DFT results

Compound & Space group & System & Method & Remark & Cell volume per atom [Å^3/atom] & experiment \\
\hline
ZrWO$_{5}$ & I4mm & - & PET-OMAD-S (machine-learned potential) & - & 19.5 & - \\
RuNi & R$\bar{3}$m & under biaxial strain of -0.75% in the (0001) plane & DFT-PBE & - & 12.4 & - \\
karelianite (vanadium trioxide) & - & [0001] axis strained uniaxially by -1.2% & DFT-PBEsol & - & 9.3 & unstrained V2O3 (R-3c): volume 9.88 Å³/atom (diffraction) \\
TaWMo$_{2}$S$_{8}$ & Imm2 & - & PBE+D3(BJ) & - & 17.6 & - \\
C15 ZrFe$_{2}$ & - & - & DFT (r2SCAN) & - & 14.9 & volume 14.83 Å³/atom (diffraction) \\
spinel cadmium chromium sulfide & - & (001)-layered antiferromagnetic order & DFT (LDA) & - & 18.0 & CdCr2S4 (Fd-3m): volume 19.05 Å³/atom (diffraction) \\
Re$_{2}$MoO$_{9}$ & P4/mmm & - & MACE-MPA-0 (machine-learned potential) & - & 13.8 & - \\
Ge2ScGaS5 & P3m1 & - & rev-vdW-DF2 & - & 19.9 & - \\
Cu2FeSiTe4 & Fmm2 & -1.6% biaxial strain in the (001) plane & DFT-PBEsol & - & 25.0 & - \\
AlB$_{2}$N$_{3}$ & Cm & at a pressure of 3 GPa & r2SCAN+rVV10 & - & 8.7 & - \\
Ba2BiSbO6 & Fm-3m & +1.2% biaxial strain in the (001) plane & DFT (r2SCAN) & - & 16.1 & unstrained Ba2BiSbO6 (Fm-3m): volume 15.79 Å³/atom (diffraction) \\
PbSnSeTe & P4/mmm & under biaxial strain of +1.5% in the (001) plane & DFT-PBEsol & - & 30.9 & - \\
InCrO$_{3}$ & Pna2$_{1}$ & under biaxial strain of +1.6% in the (100) plane & MACE-MPA-0 (machine-learned potential) & - & 11.3 & - \\
tantalum monocarbide & F$\bar{4}$3m & - & SCAN & - & 13.8 & TaC (Fm-3m): volume 11.04 Å³/atom (diffraction) \\
SnGe & P63mc & - & GFN1-xTB (tight binding) & - & 28.3 & - \\
Nb$_{3}$Mo$_{3}$C$_{4}$ & P4mm & under biaxial strain of +1.6% in the (001) plane & MACE-MPA-0 (machine-learned potential) & - & 12.6 & - \\
Zr2SnSiO8 & Pmmm & - & SevenNet-0 (machine-learned potential) & - & 11.8 & - \\
Ru$_{2}$CoPdSi$_{8}$ & R3m & at a pressure of 9 GPa & PET-OMat-S (machine-learned potential) & - & 14.1 & - \\
WMoO$_{6}$ & P4/mmm & at a pressure of 3 GPa & DFT (LDA) & - & 13.2 & - \\
FeCoCuPb & F$\bar{4}$3m & - & DFT-PBE & - & 14.8 & - \\
CuAuBrI & Pmm2 & - & PET-OMat-S (machine-learned potential) & - & 29.1 & - \\
InAl3Sb4 & Pmm2 & - & DFT (LDA) & - & 28.4 & - \\
Pb$_{2}$OSe & P$\bar{4}$m2 & - & rev-vdW-DF2 & - & 24.0 & - \\
HgSe$_{2}$ & Pa$\bar{3}$ & - & DFT-PBEsol & doubtful & 25.1 & - \\